| Formula | Symmetry | Method | Net magnetic moment [μB per atom] | measured |
|---|---|---|---|---|
| C15 TaCo₂ | Fd3̄m, no. 227 | GGA-PBE | 0.22 | - |
| Magnéli phase W₁₀O₂₉ | - | r2SCAN+D3 | 0.00 | - |
| Heusler Co₂MnSi | - | optB88-vdW | 1.25 | saturation moment per atom 1.268 μB (L2_1 full Heusler, 4 K, neutron diffraction) |
| gadolinium orthoferrite (GdFeO₃) | - | DFT-LDA | 0.20 | saturation moment per atom 0.0098 μB (orthoferrite, in a saturating field, weak ferromagnetic moment of canted antiferromagnet) |